Calculated properties

compound; space group; system; method; calculated bandgap energy [eV]; experiment
2H-WSSe; -; -; GW (G0W0@LDA); 1.41; WSSe (P3m1): optical gap 1.9 eV (film, 1 layer, 0 K, photoluminescence)
MoSSe; -; sheet, +2.4% uniaxial strain along a shortest lattice vector; PBE; 1.36; -
TaAs; I4₁md, no. 109; +3% biaxial (110) strain at constant perpendicular cell length; r2SCAN; 0.00; -
KNaSe; F-43m; -; HSE06@PBE; 2.88; -
Ca₃Ti₂SnO₉; Cm, no. 8; -; HSEsol; 4.44; -
CsH₂SbO₄; P2₁, no. 4; (001) in-plane biaxial strain of -1.5%; mBJ; 4.89; -
YF₃; Fm-3m, no. 225; -; WC; 5.79; -
TiSn₂S₃Se₃; P3m1, no. 156; (0001) in-plane biaxial strain of -0.8%; rev-vdW-DF2; 0.00; -